| Formula | Symmetry | Case | Method | Cell volume per atom [Å^3/atom] | experimental value |
|---|---|---|---|---|---|
| Zr2InN2 | I4/mmm | at 2 GPa | DFT (PBEsol) | 15.8 | - |
| RuSi2 | Fm-3m | - | PET-OMat-S (machine-learned potential) | 15.3 | - |
| cubic caesium lead iodide | - | - | PET-MAD-S 1.6 (machine-learned potential) | 51.1 | CsPbI3 (Pnma): volume 44.39 Å³/atom (293 K, diffraction) |
| hexagonal ReB2 | P63/mmc | - | PET-OMat-S (machine-learned potential) | 9.2 | volume 9.08 Å³/atom (diffraction) |
| Lu2Ru3Si5 | Ibam | - | DFT (PBE) | 16.0 | Lu2Ru3Si5 (P4/mnc): volume 15.69 Å³/atom (diffraction) |
| cubic perovskite rubidium trifluorozincate | - | under biaxial strain of +2% in the (110) plane | PBE+D3 | 15.1 | unstrained RbZnF3 (P63/mmc): volume 14.50 Å³/atom (diffraction) |
| MnFeNi | P3m1 | - | DFT (PBE) | 10.7 | - |
| Pd5NiGe3 | Amm2 | - | DFT (PBEsol) | 14.3 | - |
| C1b PtMnSb | - | - | DFT-LDA | 18.7 | volume 19.81 Å³/atom (diffraction) |
| ZrHf3Si4 | Cmc21 | - | DFT (PBEsol) | 16.8 | - |
| GaAl2Sb3 | P3m1 | - | DFT (PBE) | 30.2 | - |
| niobia | Pbam | under biaxial strain of +0.75% in the (010) plane | PET-OMat-S (machine-learned potential) | 18.6 | unstrained Nb2O5 (C2/c): volume 11.91 Å³/atom (diffraction) |